formula; space group; case; theory; calculated VBM–CBM gap [eV]; observed
Rb4KNaAu2O2; P4/mmm, tetragonal; -1.5% biaxial strain in the (001) plane; DFT-PBEsol; 0.26; -
In2AlN2As; Pm, monoclinic; -0.8% biaxial strain in the (010) plane; DFT (r2SCAN); 0.00; -
InVP2Cl2; Pm, monoclinic; +0.5% biaxial strain in the (100) plane; rev-vdW-DF2; 0.23; -
MnS; P63/mmc, hexagonal; at 3 GPa; r2SCAN+rVV10; 0.39; -
WMoS4; P-6m2, hexagonal; -; hybrid DFT (HSE06); 1.33; WMoS4 (alloy, P63/mmc): band gap = 1.4 eV (photoluminescence at ambient conditions)
CsAuAgCl3; Ama2, orthorhombic; +1.2% biaxial strain in the (001) plane; BLYP; 2.01; -
beta-quartz SiO2; -; -1.5% biaxial strain in the (10-10) plane; DFT-PBEsol; 5.53; unstrained SiO2 (phase not stated): band gap = 9.0 eV (300 K)
GeSnO4; Cmmm, orthorhombic; -; LDA+U; 0.65; -
TiVSi2; Pmmm, orthorhombic; +3.6% shear strain between [100] and [010]; DFT (LDA); 0.00; -
Sn2GeSi; P-4m2; -1.5% biaxial strain in the (001) plane; r2SCAN+rVV10; 0.24; -
IrPt2Ni5Si8; Pm, monoclinic; +2.4% biaxial strain in the (001) plane; r2SCAN+rVV10; 0.00; -
GaAlO3; R-3; -1.5% biaxial strain in the (0001) plane; DFT-PBE; 3.97; GaAlO3 (alloy, R-3c): band gap = 6.45 eV (film, XPS energy-loss onset)